compound	space group	system	experiment	functional	remark	result
AsO8PSc2	I-4m2	(001) biaxial strain, ε = -0.75%	-	PBE	-	calculated E_g 4.29 eV
TaW7	C2/m	-	-	PBE	-	formation energy per atom -0.05 eV atom⁻¹
I4MgZn	I41/amd	-	-	PET-MAD-S 1.6 (machine-learned potential)	-	volume 34.1 Å³/atom
plumbous oxide	-	2D form, in-plane strain: -1%, biaxial	-	LDA	-	electron affinity (EA) 2.26 eV
SSbTh	P4/nmm	-	-	r2SCAN	-	volume 25.2 Å³/atom
Hf2N6NbTi3	Cm	-	-	PBE	-	calculated E_g 0.00 eV
Ni3PtSi4	Pm	(100) biaxial strain, ε = -1.5%	-	PBE	-	cell parameter a 5.349 Å; cell parameter along the b axis 3.381 Å; unit-cell parameter c 5.668 Å; ρ 7.833 g cm⁻³; mean NN distance 2.311 Å; smallest first-neighbour distance of nickel 2.256 Å
CoPd	R-3m	uniaxial strain ∥ [0001]: +2%	unstrained CoPd (alloy, Fm-3m): saturation moment per atom = 1.165 μB (magnetic induction)	LAK	-	magnetization M 1.10 Bohr magnetons per atom
CdCl2-type CoCl2	R-3m	-0.8% uniaxial strain along [11-20]	-	rVV10	without LO-TO splitting	highest phonon wavenumber at q = 0 (without LO–TO splitting) 249 cm^-1
In2N6ScY3	Pmmm	(001) biaxial strain, ε = +3%	-	r2SCAN	-	maximum first-shell N–neighbour separation r_max 2.453 Å; strain perpendicular to the (001) plane -1.422 %
Ag6InSn	P4/mmm	(001) biaxial strain, ε = +3%	-	PBE	-	strain perpendicular to the (001) plane -4.615 %
C15 Ir2Sr	-	(001) biaxial strain, ε = +1%	-	PW91	-	average DOS within approximately ±0.2 eV of the Fermi level 1.115 states/eV per atom; strain energy per atom 2.193 meV per atom; average in-plane stress (tensile positive) 1.713 GPa
dicobalt silicide	P63/mmc	-	Co2Si (Pnma): volume = 10.89 Å³/atom (diffraction)	GFN1-xTB (tight binding)	-	volume 10.9 Å³/atom
K2HgO2	I4/mmm	+1% uniaxial strain along [110], other dimensions held	-	HSE06@PBE	-	calculated min. direct gap 3.777 eV
Be8NiZn4	I4/mmm	-	-	PBE	-	magnetization M 0.00 Bohr magnetons per atom
Fe3PtS2Si	R-3m	-	-	PET-OMat-S (machine-learned potential)	doubtful: it relaxed to a cell whose proportions differ from the given one's by over 8%	B_0 121 GPa